When cubic ZrAuCu4 (F-43m, no. 216) (+0.8% (111) biaxial strain) is calculated with HSE06, the computed E_gap is 0.00 eV. We ran PBEsol on monoclinic TaNb3B4 (Cm, no. 8) and found that its computed E_gap is 0.00 eV. When Rh2O3(II)-type gallium(III) oxide (+2% strain along [001], no Poisson relaxation) is calculated with GW (G0W0 from r2SCAN), the computed E_gap is 4.39 eV. As measured, Ga2O3 (phase not stated) has a band gap of 4.8 eV (native surface oxide on Ga). We ran TASK on tetragonal Li2BaTiO4 (I-42m, no. 121) and found that its computed E_gap is 5.70 eV. We ran PBEsol on BaGaInS4 (P4/nbm) and found that its computed E_gap is 2.27 eV. We ran HSE06 on cubic NaScOsH6 (F-43m, no. 216) and found that its computed E_gap is 4.02 eV. When rhombohedral zirconium diselenide (ZrSe2) (R-3m, no. 166) is calculated with LDA, the computed E_gap is 0.20 eV. In experiments on ZrSe2 (1T, P-3m1), the band gap is 1.2 eV. We ran HSE06 on tetragonal Cu2ZnZrSe4 (I-42m, no. 121) ([001], [100] shear strain component = +1.5%) and found that its computed E_gap is 1.79 eV. We ran HISS on tetragonal magnesium telluride (MgTe) (P4_2/mnm, no. 136) and found that its computed E_gap is 3.65 eV. As measured, MgTe (F-43m) has a band gap of 3.5 eV (quoted in the Experimental column of Table 1). When tetragonal BZO (BaZrO3) (I4/mcm, no. 140) (+3% biaxial (001) strain at constant perpendicular cell length) is calculated with DSH, the computed E_gap is 5.69 eV. Experimentally, unstrained BaZrO3 (Pm-3m) has a band gap of 5.02 eV (powder, diffuse reflectance). We ran HSE06 on rhombohedral MgHg3S2Te2 (R3m, no. 160) (-2% (0001) biaxial strain) and found that its computed E_gap is 0.00 eV. When orthorhombic Ta6Te3S (Amm2, no. 38) (-2% [010] uniaxial strain) is calculated with HSE06+D3(BJ), the computed E_gap is 0.00 eV.